Sc6Zn5Sn (space group Cmmm), (001) surface, ending in 3 Sc over 3 Zn
functional: r²SCAN
work function: 3.21 eV

AgO (space group P21/c)
functional: r²SCAN
calculated band gap: 0.16 eV
lab value: band gap 1.0 eV (lower end of a quoted experimental range)

CdZnO2 (space group Pna21), (110) surface, ending in Cd over O, from the bulk band edges
functional: HSE06
electron affinity (EA): 4.97 eV

wurtzite AlN, Hf_Al–Li_Al center
functional: r²SCAN
binding energy for (Hf_Al-Li_Al)[+] formed from Hf_Al[+] + Li_Al[0] (> 0 is attractive): 0.39 eV
binding energy for (Hf_Al-Li_Al)[0] formed from Hf_Al[+] + Li_Al[-] (> 0 is attractive): 0.80 eV
binding energy for (Hf_Al-Li_Al)[-] formed from Hf_Al[+] + Li_Al[2-] (> 0 is attractive): 1.36 eV